Simulation summary

Within PET-OMAD-S (machine-learned potential), GeSnSi4N8 (Pm) is found to have a cell volume per atom of 11.7 Å³ per atom.
trigonal ordered Ga0.5Al0.5P (P3m1) was studied in LDA, where its cell volume per atom equals 19.8 Å³ per atom.
Within PBEsol, rock-salt AgCl is found to have a cell volume per atom of 20.4 Å³ per atom. In the lab, it shows a volume of 21.33 Å³/atom (diffraction).
Within PBE, rhombohedral GaInO4Zn (R3m) is found to have a cell volume per atom of 12.2 Å³ per atom.
Within PET-OMAD-S (machine-learned potential), In3AlNP3 (Amm2) is found to have a cell volume per atom of 21.4 Å³ per atom.
rhombohedral AlO3Sc (R3c) was studied in PBEsol, where its cell volume per atom equals 9.7 Å³ per atom. When AlO3Sc (Pnma) is measured, the volume is 9.30 Å³/atom (283 K, diffraction).
Within PBEsol, trigonal AgIn (P3m1) is found to have a cell volume per atom of 20.4 Å³ per atom.
lonsdaleite-type Sn was studied in PBEsol, where its cell volume per atom equals 34.6 Å³ per atom. In the lab, Sn (I41/amd) shows a volume of 27.05 Å³/atom (diffraction).
Within PBE, Zn2CdO3 (Cmc21) is found to have a cell volume per atom of 13.7 Å³ per atom.
Within LDA, rhombohedral GeSb2Se4 (R3m) is found to have a cell volume per atom of 24.4 Å³ per atom.
hexagonal MgN2Sn (P-6m2) was studied in SevenNet-0 (machine-learned potential), where its cell volume per atom equals 13.5 Å³ per atom.
ScGaO3 (R32) was studied in PBEsol, where its cell volume per atom equals 10.8 Å³ per atom.
Within MEAM (force field), PtCu4 (R-3m) is found to have a cell volume per atom of 12.7 Å³ per atom.
Within PET-OMat-S (machine-learned potential), TaW2 (Fmmm) is found to have a cell volume per atom of 16.8 Å³ per atom.
rock-salt ZrC (Fm-3m) was studied in PBEsol, where its cell volume per atom equals 12.7 Å³ per atom. Experimentally, it has a volume of 12.98 Å³/atom (298 K, diffraction).
monoclinic AlAs4Ga4P (Cm) was studied in PBEsol, where its cell volume per atom equals 22.2 Å³ per atom.
Within CHGNet 0.3.0 (machine-learned potential), O2V(R) (remark: doubtful: it relaxed to a cell whose proportions differ from the given one's by over 8%) is found to have a cell volume per atom of 10.3 Å³ per atom. Experiment gives it a volume of 9.77 Å³/atom (diffraction).
monoclinic ordered Hf0.75Zr0.25Se2 (C2/m) was studied in r²SCAN+D3(BJ), where its cell volume per atom equals 25.2 Å³ per atom.
Within r²SCAN, tetragonal AsB2N (P-4m2) is found to have a cell volume per atom of 9.6 Å³ per atom.
Within RPBE, hexagonal ordered Rb0.5K0.5Ba3 (P-6m2) is found to have a cell volume per atom of 62.0 Å³ per atom.
Within PBE, hexagonal AgCo (P-6m2) is found to have a cell volume per atom of 14.6 Å³ per atom.
Within PBE, rhombohedral GeO4Zn3 (R3m) is found to have a cell volume per atom of 12.8 Å³ per atom.
Within SevenNet-l3i5 (machine-learned potential), monoclinic Al2AsGaInPSb2 (Cm) is found to have a cell volume per atom of 27.4 Å³ per atom.
Within PBEsol, spinel CdAl2S4 (Fd-3m) is found to have a cell volume per atom of 19.3 Å³ per atom. Measurements on CdAl2S4 (I-4) find a volume of 22.82 Å³/atom (diffraction).
orthorhombic AlNi2Y2 (Immm) was studied in AM05, where its cell volume per atom equals 18.2 Å³ per atom.
Within CHGNet 0.3.0 (machine-learned potential), L12 Pd3Sn (Pm-3m) is found to have a cell volume per atom of 16.5 Å³ per atom. As measured, Pd3Sn (Pm-3m) has a volume of 15.61 Å³/atom (diffraction).
tetragonal HfO2 (P42/nmc) was studied in PBE, where its cell volume per atom equals 11.4 Å³ per atom. Experimentally, HfO2 (P21/c) has a volume of 11.53 Å³/atom (diffraction).
ZrTiO4 (Pmma) was studied in MACE-MPA-0 (machine-learned potential), where its cell volume per atom equals 13.4 Å³ per atom.
Within PET-OMat-S (machine-learned potential), orthorhombic AlInN4ScY (Pmm2) is found to have a cell volume per atom of 12.0 Å³ per atom.
PtAuSn2 (P-3m1) was studied in PBE, where its cell volume per atom equals 22.2 Å³ per atom.
monoclinic BiBr3 (C2/m) was studied in PBE+D3(BJ), where its cell volume per atom equals 35.4 Å³ per atom. Measurements on it find a volume of 36.37 Å³/atom (diffraction).
cubic Ag3W (Fm-3m) was studied in EAM (force field), where its cell volume per atom equals 17.2 Å³ per atom.